Simulation summary

formula	space group	case	theory	remark	result	experiment
AlBrI<sub>2</sub>	P-1	-	r²SCAN+D3(BJ)+SOC	-	E<sub>f</sub> -1.14 eV/atom	-
TlKS<sub>5</sub>	Cm	-	DFT-PBEsol	-	lowest optical phonon frequency at Γ (imaginary shown as negative) 41.80 cm-1; orientationally averaged electronic relative permittivity ε<sub>r</sub>,∞ 6.014; long-wavelength refractive index n<sub>∞</sub> averaged over polarisation directions 2.452	-
ordered Ba<sub>0.25</sub>Sr<sub>0.75</sub>IBr	Pm	-	DFT-r2SCAN	-	density 4.863 g/cc; average nearest-neighbor distance 3.309 angstrom; a 8.580 angstrom; cell length b 4.929 angstrom; lattice parameter c 9.910 angstrom; angle β between the conventional lattice vectors a and c 90.34 deg	-
ZnBe<sub>3</sub>Te<sub>4</sub>	P-43m	-	DFT-HSE06	doubtful: it includes the strain energy of another functional's geometry	excess enthalpy over a mechanical mixture of F-43m ZnTe and F-43m BeTe 21.98 meV atom⁻¹	-
Mo<sub>3</sub>Ta<sub>2</sub>	R-3m	-	DFT-PBEsol	-	lowest optical phonon frequency at Γ (imaginary shown as negative) 155.0 cm-1	-
SrAu	R-3m	-	DFT-HSE06	-	average volume per atom 36.6 Å^3/atom	SrAu (P21/m): volume = 29.10 Å³/atom (diffraction)
AlNaS<sub>2</sub>	P-3m1	-	DFT (LDA)	doubtful	hole effective mass (harmonic mean over directions) 0.745 mₑ	-
RbHI<sub>2</sub>	I4/mcm	-	r²SCAN+D3(BJ)-ATM	-	static dielectric constant 8.2	-
Ca4Cu4Sb3As	I4mm	-	DFT-HSE06	-	E<sub>f</sub> -0.79 eV/atom	-
AlGa<sub>2</sub>In<sub>3</sub>Sb<sub>6</sub>	Pmm2	-	PET-OMat-S (machine-learned potential)	-	average volume per atom 33.2 Å^3/atom	-
NbAlO<sub>4</sub>	I4<sub>1</sub>md	-	DFT-r2SCAN	-	average volume per atom 10.3 Å^3/atom	-
Y<sub>4</sub>AsS<sub>3</sub>	I4/mmm	-	r²SCAN+SOC	-	average volume per atom 22.0 Å^3/atom	-
Sn<sub>3</sub>O<sub>4</sub>	P2<sub>1</sub>/c	under uniaxial strain of +1% in the [001] direction	DFT (LDA)	-	average volume per atom 15.7 Å^3/atom	-
In<sub>3</sub>HfSc<sub>2</sub>	P4/mmm	-	DFT-PBEsol	without LO-TO splitting	highest Γ-point phonon frequency 206 cm-1	-
half-Heusler VCoSn	F-43m	-	DFT-r2SCAN	-	effective mass of electrons 0.47 mₑ	-
CdAuNiSr	R3m	under biaxial strain of +1.5% in the (11-20) plane	DFT-PBEsol	-	average volume per atom 23.1 Å^3/atom	-